LDA run on tetragonal CuTi2S4 (space group I41/amd), Zn replacing Cu, 1 in 4 (remark: doubtful) finished: electronic density of states near the Fermi level (within about 0.4 eV) = 0.528 states/eV per atom
MEAM (force field) run on rhombohedral Fe5Ni (space group R-3m), (11-20) surface plane, 5.8 Å film finished: surface energy γ = 1.55 J m⁻²
LDA run on tetragonal BST50 (BaSrTi2O6) (space group P4/mmm) finished: ΔE_f = -3.50 eV per atom
PBE+D3(BJ) run on demicheleite-(Cl) (bismuth sulfochloride) (space group Pnma), Sb replacing S, 1 in 8 finished: ΔE_sub = 2.32 eV
GGA-PBEsol run on Cs2MgCdBr6 (space group P-3m1), (10-10) surface, 13.1 Å film finished: calculated E_g^dir = 3.370 eV
GGA-PBEsol run on tin monosulfide (SnS), 2D form finished: E_vac − E_VBM = 4.49 eV
HSE06@PBE run on fluorite calcium fluoride, (111) surface plane, 9.6 Å film finished: calculated E_g^dir = 8.861 eV; vs experimental value: bulk CaF2 (Fm-3m): smallest direct gap 12.1 eV (far-UV reflectance)
PBE+D3(BJ) run on orthorhombic WMoS3Te (space group Pmn21) finished: electron effective mass m* = 0.59 m₀
GGA-PBE run on TiGe2O6 (space group C2), (001) surface, 17.6 Å film finished: mean NN distance = 1.766 Å, height difference between the highest and lowest nuclei in the film = 14.87 Å, shortest interatomic distance = 1.752 Å
GGA-PBEsol run on cubic SnGe3Te4 (space group Pm-3m) finished: D_calc = 6.487 g/cm^3, mean NN distance = 3.004 Å, lattice constant a = 6.008 Å, mean separation ⟨d⟩ between tin and its 6 closest neighbors = 3.004 Å, mean separation ⟨d⟩ between germanium and its 6 closest neighbors = 3.004 Å
LDA run on orthorhombic platinum silicide (space group Pnma), (100) surface plane, 14.0 Å film (remark: doubtful: it includes the strain energy of another functional's geometry) finished: surface energy γ = 1.85 J m⁻²
GGA-PBEsol run on orthorhombic bismuth oxyiodide (BiOI) (space group Pnma) finished: harmonic mean of the directional hole effective masses = 0.742 m₀, highest Gamma-point phonon wavenumber of the calculated cell = 475.0 cm-1
revPBE run on fluorite-type lutetium dihydride (space group Fm-3m), (111) surface plane, 5.8 Å film finished: electronic density of states near the Fermi level (within about 0.2 eV) = 0.228 states/eV per atom
LDA run on zinc telluride (ZnTe) finished: calculated largest gap near E_F = 0.878 eV, calculated HOMO-LUMO energy gap ΔE_HL = 0.878 eV; vs experimental value: band gap 2.26 eV (bulk)
GGA-PBE run on tetragonal Ge2Si5C (space group I-4), (100) surface plane, 10.5 Å film finished: mean NN distance = 2.130 Å, height difference between the highest and lowest nuclei in the film = 8.996 Å, shortest interatomic distance = 1.913 Å
GGA-PBEsol run on rutile tungsten dioxide, (001) surface plane, 6.7 Å film finished: surface energy γ = 1.84 J m⁻²
WC run on silver (Ag), neutral interstitial C atom, 27-atom cell (remark: doubtful) finished: electronic density of states near the Fermi level (within about 0.4 eV) = 0.297 states/eV per atom
LDA run on trigonal Zn3SeTe2 (space group P3m1), neutral Te on the Se site (site 2 of 2), 36-atom cell, from the pure elements (remark: doubtful: it includes the strain energy of another functional's geometry) finished: E_f = 0.23 eV
PBEsol0 run on K5RbS6 (space group Amm2), neutral O interstitial, 36-atom cell finished: calculated largest gap near E_F = 3.258 eV, calculated HOMO-LUMO energy gap ΔE_HL = 3.258 eV
GGA-PBE run on rhombohedral Li2TaSbO6 (space group R-3), (11-20) surface plane, 7.8 Å film finished: E_vac − E_VBM = 7.15 eV
r2SCAN+rVV10 run on trigonal In3GaTeSe3 (space group P3m1), Si replacing In (next to 1 In and 3 Se), 16.7% Si (remark: doubtful) finished: net μ_spin per cell = 0.184 μB, largest single-site spin moment (m_max) = 0.048 μB
SCAN run on trigonal Zr2CN (space group P-3m1), neutral Zr monovacancy (next to 6 C), 36-atom cell, from the pure elements (remark: doubtful: it includes the strain energy of another functional's geometry) finished: E_f = 8.64 eV
GGA-PBE run on LiGaTe2 (space group R3m), (11-20) surface, 6.6 Å film finished: mean NN distance = 2.585 Å, height difference between the highest and lowest nuclei in the film = 5.229 Å, shortest interatomic distance = 2.487 Å
r2SCAN+rVV10 run on monoclinic Si5GeN8 (space group Pm), neutral Ge on the Si site (site 2 of 5), 42-atom cell, from the pure elements (remark: doubtful: it includes the strain energy of another functional's geometry) finished: E_f = 2.57 eV
GGA-PBEsol run on L12 LaPd3, neutral La monovacancy, 32-atom cell (remark: doubtful) finished: electronic density of states near the Fermi level (within about 0.4 eV) = 0.479 states/eV per atom
rSCAN run on trigonal VMo3N4 (space group P-3m1), neutral Mo monovacancy (site 1 of 2), 32-atom cell finished: electronic density of states near the Fermi level (within about 0.4 eV) = 0.431 states/eV per atom
SevenNet-l3i5 (machine-learned potential) run on trigonal BeCdZn2S4 (space group P3m1), neutral S self-interstitial, 32-atom cell, from the pure elements finished: E_f = 1.14 eV
r2SCAN+D3(BJ) run on Cu3Au-type Au3Li, (111) surface plane, 9.2 Å film (remark: doubtful) finished: electronic density of states near the Fermi level (within about 0.2 eV) = 0.261 states/eV per atom
GW (G₀W₀@PBE) run on tetragonal CaMgF4 (space group P4/mmm) finished: calculated energy band gap = 9.70 eV
PBE+D3(BJ) run on monoclinic NbW3S4Se4 (space group Pm), neutral Se on the W site (next to 2 S and 4 Se), 24-atom cell finished: electronic density of states near the Fermi level (within about 0.4 eV) = 0.398 states/eV per atom
PET-MAD-S 1.6 (machine-learned potential) run on Ga2AlSbAs2 (space group P3m1) finished: V/N = 24.8 Å³ per atom
GGA-PBE run on half-Heusler MgPtSb (space group F-43m), (110) surface, 4.5 Å film finished: electronic density of states near the Fermi level (within about 0.2 eV) = 0.619 states/eV per atom